Simulation summary

When WMo3Se8 [P-6m2] is calculated with rev-vdW-DF2, the mean atomic volume is 20.5 Å3/atom. When rhombohedral ordered Ga$_{0.6}$Al$_{0.4}$N [No. 160] (under biaxial strain of -0.75% in the (0001) plane) is calculated with PET-OMat-S (machine-learned potential), the mean atomic volume is 11.2 Å3/atom. We ran revPBE+D3(BJ) on In2AlN3 [P-3m1] (at 8 GPa) and found that its mean atomic volume is 10.8 Å3/atom. We ran r2SCAN+D3(BJ)-ATM on Sc2AlGaN4 [Cm] and found that its mean atomic volume is 10.1 Å3/atom. We ran PBE+SOC on fluorite-type stannic oxide (under 3 GPa) and found that its mean atomic volume is 11.2 Å3/atom. As measured, SnO2 (P42/mnm) at ambient pressure has a volume of 11.92 Å³/atom (diffraction). We ran PET-OMAD-S (machine-learned potential) on CaTi2Pb2 [P4/nmm] (at 8 GPa) and found that its mean atomic volume is 22.6 Å3/atom. When monoclinic Cu$_6$Al$_5$ [No. 15] (under biaxial strain of +3% in the (001) plane) is calculated with PET-OMAD-S (machine-learned potential), the mean atomic volume is 14.5 Å3/atom. We ran DFT-r2SCAN on Ru4Cu3Al3 [C2/m] (-1.5% biaxial strain in the (001) plane) and found that its mean atomic volume is 12.8 Å3/atom.